Simulation summary

Crystal & Space group & System & Method & Remark & Result & measured \\
\hline
ytterbium lead carbide (Yb3PbC) & Pm-3m & - & BEEF-vdW & 4f levels left out & computed electronic band gap 0.00 eV & - \\
La2NiPtGa4Al8 & I4/mmm & - & AM05 & - & mean density of states in a window of roughly ±0.4 eV centred on E_F 0.222 states/eV per atom & - \\
orthorhombic CaZrO3 & - & +1.6% uniaxial strain along [010] & CAM-B3LYP & - & computed electronic band gap 8.89 eV & - \\
intermetallic Mn7Pd9 & I4/mmm & at 6 GPa & PET-OMat-S (machine-learned potential) & not the ground state & cell volume per atom 14.5 Å3/atom & - \\
SrMgPF & P4/nmm & - & LDA & - & enthalpy of formation -2.19 eV per atom & - \\
intermetallic Sc2ZrPd & P4/mmm & +0.5% biaxial strain in the (001) plane & r2SCAN & - & cell volume per atom 20.9 Å3/atom & - \\
MgAgZn2Se4 & P1 & - & PBEsol & - & enthalpy of formation -0.57 eV per atom & - \\
intermetallic BaSr2Hg4 & Immm & - & PBEsol & - & cell volume per atom 31.6 Å3/atom & - \\
CaZnOTe & P63mc & - & evGW0@PBEsol & - & computed electronic band gap 2.80 eV & - \\
Na2PdF3Cl & Amm2 & - & SevenNet-0 (machine-learned potential) & without LO-TO splitting & ω_max(Γ) 471 cm⁻¹ & - \\
PdNb2Se6 & C2/m & -1% biaxial strain in the (100) plane & r2SCAN+D3(BJ) & - & first-shell Se bond distance (max.) 2.733 Å; lattice strain perpendicular to the (100) planes 0.635 % & - \\
antifluorite Mg2C & - & +1% uniaxial strain along [111] & vdW-DF-cx & - & cell volume per atom 14.0 Å3/atom & - \\
VZrS2Se2 & P-3m1 & at 3 GPa & HSE06 & - & max. atomic spin moment m_s 1.353 Bohr magnetons & - \\
2H-WSe2 & - & +2.25% shear strain between [11-20] and [1-100] & GFN1-xTB (tight binding) & - & hole effective mass (harmonic mean over directions) 0.770 m0; strain energy per atom 2.362 meV atom⁻¹; shear component of the stress tensor 1.782 GPa & WSe2 (1H monolayer, P63/mmc): hole mass = 0.4 m_e (monolayer, doped, scanning SET compressibility) \\
intermetallic MnCo3Ni2 & Amm2 & - & HSE06 & doubtful: it includes the strain energy of another functional's geometry & enthalpy of formation 0.12 eV per atom & - \\
intermetallic NbSn & P213 & - & r2SCAN+rVV10 & doubtful: it includes the strain energy of another functional's geometry & enthalpy of formation -0.15 eV per atom & - \\